PBEsol gives Cd2MgCaSrBaSb2As2 [Cm] (1 + 1 superlattice) a ΔEf of -0.79 eV atom⁻¹. HSE06 predicts that CdLaCsS3 [Cmcm] has an energy at which optical absorption first reaches 10 per micrometre of 4.093 eV, a spectral reflectance at 589 nm of 14.59 %, an index of refraction at 589 nm of 2.236, an imaginary part of the refractive index at 589 nm of 0.000, an index of refraction at 193 nm of 2.016 and an imaginary part of the refractive index at 193 nm of 1.290. HSE06 gives Ga2SSe2 [I4_1md] a calculated band-gap energy of 2.83 eV. HSE06 predicts that AlWTa2 [P4/mmm] has a ΔEf of -0.18 eV atom⁻¹. SevenNet-l3i5 (machine-learned potential) predicts that Co2Pt4WMo [C2/m] (2 + 2 superlattice) has a bulk modulus B of 244 GPa. LDA predicts that SnCuNiCo [Amm2] (1 + 1 superlattice) (remark: doubtful: it includes the strain energy of another functional's geometry) has a ΔEf of -0.06 eV atom⁻¹. HSE06 gives WMoN4 [P-6m2] (1 + 1 superlattice) a calculated density of 9.958 g cm⁻³, an average nearest-neighbor distance of 1.623 Å, an a-axis lattice constant of 2.893 Å, a c lattice constant of 7.726 Å, a mean separation ⟨d⟩ between molybdenum and its 6 closest neighbors of 2.072 Å and a mean separation ⟨d⟩ between tungsten and its 6 closest neighbors of 2.080 Å. r²SCAN gives GaAlS2Te [Imm2] (1 + 1 superlattice) an energy at which optical absorption first reaches 10 per micrometre of 3.040 eV, a spectral reflectance at 589 nm of 20.90 %, an index of refraction at 589 nm of 2.684, an imaginary part of the refractive index at 589 nm of 0.000, an index of refraction at 193 nm of 2.145 and an imaginary part of the refractive index at 193 nm of 2.001. PBEsol gives NiPtCo [P-6m2] an average volume per atom of 12.2 Å^3/atom. PET-MAD-S 1.6 (machine-learned potential) gives SnAlTi6 [P-3m1] (2 + 2 superlattice) a ΔEf of -0.32 eV atom⁻¹. PET-OMat-S (machine-learned potential) predicts that GaAlCu2Co2Ru2 [P4mm] (1 + 1 superlattice) has an average volume per atom of 12.5 Å^3/atom. HSE06 predicts that PdPtZr3Hf3 [R-3] (2 + 2 superlattice) has an electronic DOS in a window of about ±0.4 eV centered on the Fermi energy of 0.750 states/eV per atom. PET-OMat-S (machine-learned potential) predicts that ScAlTe2 [P-6m2] (2 + 2 superlattice) has an average volume per atom of 26.3 Å^3/atom. r²SCAN predicts that Ti2TaWMo2Co2 [Pmm2] (1 + 1 superlattice) (remark: doubtful) has a ΔEf of -0.04 eV atom⁻¹. GLLB-SC predicts that SnGeS4 [I-4] (1 + 1 superlattice) has a harmonic average of the effective mass of holes over crystal directions of 0.748 m₀. WC gives MnLi2Br2Cl2 [Cmmm] (1 + 1 superlattice) (remark: doubtful) a conduction-band effective mass of 2.00 m₀. HSE06 predicts that Al6RuFeLa2 [P4/mmm] (1 + 1 superlattice) (remark: doubtful: it includes the strain energy of another functional's geometry) has a ΔEf of -0.45 eV atom⁻¹. HSE12s gives YGe2 [I4_1/amd] an electronic DOS in a window of about ±0.4 eV centered on the Fermi energy of 0.313 states/eV per atom. HSE06 gives SrNa2Se2 [P-3m1] an a-axis lattice constant of 4.616 Å, a c lattice constant of 7.528 Å, a calculated density of 3.486 g cm⁻³, an average nearest-neighbor distance of 2.929 Å and a mean separation ⟨d⟩ between selenium and its 7 closest neighbors of 3.020 Å. BEEF-vdW predicts that Sn4AuNi [P4/mmm] has an electronic DOS in a window of about ±0.4 eV centered on the Fermi energy of 0.457 states/eV per atom. WC predicts that LuSe2 [P4/nmm] has an electronic DOS in a window of about ±0.4 eV centered on the Fermi energy of 0.151 states/eV per atom. HSE06 gives a nanosheet of Mn2SSe2 a magnetic moment per atom of 1.60 μB/atom. PBEsol0 gives BiAgSrSe3 [P2_1/m] a calculated band-gap energy of 2.16 eV. In the lab, ZrO2 (P21/c) shows a volume of 11.70 Å³/atom (diffraction). rigid-ion Morse (force field) gives anatase-type ZrO2 [I41/amd] an average volume per atom of 14.2 Å^3/atom.